{"formula": "NbSi2C3", "sg": "P3m1", "case": "(11-20) surface, 6.3 Å film", "xc": "r2SCAN", "ionization energy [eV]": 4.32}
{"formula": "rock-salt CsCl", "sg": "Fm-3m", "xc": "MACE-MPA-0 (machine-learned potential)", "ΔEf [eV atom⁻¹]": -2.07, "measured": "CsCl (Pm-3m): formation enthalpy -442.8 kJ/mol, or -2.295 eV/atom (298 K)"}
{"formula": "AgMo₂KC₂", "sg": "P6̄m2", "xc": "PET-OMat-S (machine-learned potential)", "C44 [GPa]": 37.64}
{"formula": "GeSSe", "sg": "P3m1", "xc": "PBE+D3(BJ)", "average volume per atom [Å^3/atom]": 20.7}
{"formula": "platinum monosulfide", "sg": "P4₂/mmc", "case": "(101) facet, thickness t = 18.3 Å", "xc": "RPBE", "ionization energy [eV]": 5.34}
{"formula": "beta-Si3N4", "sg": "P63/m", "case": "Ge substituting for N (site 2 of 2), 1 in 16", "xc": "MACE-MPA-0 (machine-learned potential)", "substitution energy [eV]": 7.06}
{"formula": "GeSi2N4", "sg": "P21/m", "case": "neutral N vacancy (site 3 of 4), 28-atom cell, from the pure elements", "xc": "RPBE", "remark": "doubtful: it includes the strain energy of another functional's geometry", "defect formation enthalpy ΔHf [eV]": 4.10}
{"formula": "NiMo", "sg": "P4/nmm", "case": "(100) facet, thickness t = 11.0 Å", "xc": "PBEsol", "theoretical electronic band gap [eV]": 0.00}
{"formula": "AgAl3", "sg": "P-6m2", "xc": "PET-MAD-S 1.6 (machine-learned potential)", "ΔEf [eV atom⁻¹]": 0.00}
{"formula": "Be₄CdS₃Se₂", "sg": "R3m", "case": "(112̄0) facet, thickness t = 5.4 Å", "xc": "r2SCAN", "electron affinity (EA) [eV]": 3.53}
{"formula": "B1 titanium monocarbide", "case": "(001) facet, thickness t = 17.2 Å", "xc": "PBE", "surface energy [J/m^2]": 1.62, "measured": "TiC (Fm-3m): mean surface energy 1.19 J/m² (face)"}
{"formula": "NaSi₂", "sg": "P4₁32", "case": "(001) facet, thickness t = 6.4 Å", "xc": "PBEsol", "electron affinity (EA) [eV]": 3.94}
{"formula": "TiSSe", "sg": "R3m", "case": "2D form, 2-layer", "xc": "PBE+D3(BJ)", "mean nearest-neighbour distance [angstrom]": 2.472, "thickness between the outermost atoms [angstrom]": 9.237, "average interlayer distance d [angstrom]": 6.108}
{"formula": "Al₆ThLu", "sg": "P6̄m2", "case": "neutral Lu_Al (12-fold site), calculated in a cell of 24 atoms", "xc": "PBEsol", "density of states within about 0.4 eV of the Fermi energy [states/eV per atom]": 0.434}
{"formula": "Ge₂SSe", "sg": "P2₁/m", "case": "2D form, 3-layer", "xc": "PBE", "ionization energy [eV]": 4.68, "measured": "Ge2SSe (alloy, Pnma): ionisation energy 5.6 eV (XPS)"}
{"formula": "TiHfCl₈", "sg": "P2", "xc": "PBE+D3(BJ)", "lattice constant a [angstrom]": 6.062, "cell parameter along the b axis [angstrom]": 7.342, "lattice constant c [angstrom]": 6.234}